First-principles data

Within r²SCAN+rVV10, trigonal Dy₃SnSe₂ in P-3m1 is found to have an average volume per atom of 25 Å^3/atom.
Within DFT-r2SCAN, the neutral point defect v_Ga in orthorhombic Ga₂AlN₃ in Imm2 is found to have a ΔM_tot per vacancy of 3 μ_B.
When SrZrO3 (Pnma) is measured, the formation enthalpy is -1767.3 kJ/mol (298 K). orthorhombic SrZrO₃ in Cmcm was studied in DFT-r2SCAN, where its formation enthalpy equals -3.6 eV/atom.
tetragonal InAlSb₂ in P-4m2 was studied in QSGW, where its calculated electronic band gap equals 1.6 eV.
tetragonal Cr₅B₃(213) in I4/mcm was studied in the study of adsorption in HSE06 (starting from r²SCAN's structures), where its E_ad of O using HSE06 equals -1.80 eV, its E_ad of N using HSE06 equals -2.06 eV and its HSE06 adsorption energy difference ΔE_N* − ΔE_O* equals -0.256 eV.
Within DFT-r2SCAN, orthorhombic Ca₃Tl₂Ge₃(012) in Pnma is found to have a workfunction of 3.5 eV.
Within r²SCAN+rVV10, rhombohedral Sc₂In₂N in R-3m is found to have a calculated electronic band gap of 0.0 eV.
Within DFT-r2SCAN, Ti2GeSi in P21/m is found to have a mass density of 5.32 g/cm3, a decomposition energy (negative if stable) of 15 meV per atom, an E_coh of 5.19 eV/atom and a N(E_F) of 0.24 per eV per atom.
rhombohedral Fe₄CoAl₂(11-20) in R-3m was studied in RPBE, where its oxygen adsorption energy calculated with the RPBE functional equals -0.78 eV.
orthorhombic InGa₃N₄ in Pmn2₁ was studied in r²SCAN+rVV10, where its mass density equals 6.45 g/cm3, its decomposition energy (negative if stable) equals 17 meV per atom and its E_coh equals 4.42 eV/atom.
Experimentally, Zn2InGaO5 (P63/mmc) has a band gap of 3.23 eV (powder, optical gap). Within r²SCAN+rVV10, hexagonal Zn₂InGaO₅ in P6₃/mmc is found to have a calculated smallest valence-to-conduction band separation at the same k-point of 1.79 eV.
A neutral S vacancy in Lu2CdS4 in Fd-3m (S-rich) was studied in r²SCAN+rVV10, where its formation energy E_f equals 3.9 eV.
orthorhombic Ba₃Sb₂O in Pbam was studied in r²SCAN+rVV10, where its K_0 equals 35 GPa.
As measured, MgSiO3 (Pbca) has a volume of 10.39 Å³/atom (diffraction). MgSiO₃ post-perovskite in Cmcm was studied in DFT-r2SCAN, where its average volume per atom equals 8 Å^3/atom.
Within DFT-r2SCAN, orthorhombic Sc₃Co₂Ge₃ in Cmcm is found to have a net spin moment of 0.0 μ_B/atom.
The neutral point defect Va_V in half-Heusler VFeSb (at the V-rich extreme) was studied in DFT-r2SCAN, where its formation energy E_f equals 1.7 eV.
C15 CaPt₂ in Fd-3m was studied in DFT-r2SCAN, where its net spin moment equals 0.0 μ_B/atom.
Within DFT-r2SCAN, orthorhombic BaLaAgTe₃(010) in Cmcm is found to have a surface formation energy of 0.4 J/m^2.
In the lab, Mg2SiO4 (Pnma) shows a volume of 10.34 Å³/atom (296 K, diffraction). Within HSEsol, forsterite (Mg₂SiO₄) in Pnma is found to have an average volume per atom of 10 Å^3/atom.
Within the study of a defect (r²SCAN, along one configuration coordinate), the point defect Co_Si in 24R-SiC in R3m is found to have a defect emission linewidth (FWHM) at room temperature of 0.38 eV and a defect electron-phonon coupling strength (Huang-Rhys S) of 3.3.
triclinic Ti₆Nb₁₇MoO₃₆ in P1 was studied in r²SCAN+U, where its average volume per atom equals 13 Å^3/atom.
Within DFT-r2SCAN, AgCdInS3 in Cm is found to have a mass density of 4.79 g/cm3, a decomposition energy (negative if stable) of 16 meV per atom and an E_coh of 3.17 eV/atom.
The (01-18) surface of Ti4C3N in R-3m was studied in DFT-r2SCAN, where its workfunction equals 3.9 eV.
tetragonal Pt₁₅CdSi₈ in I-4m2 was studied in DFT-r2SCAN, where its shear modulus equals 63 GPa and its elastic modulus (E) equals 172 GPa.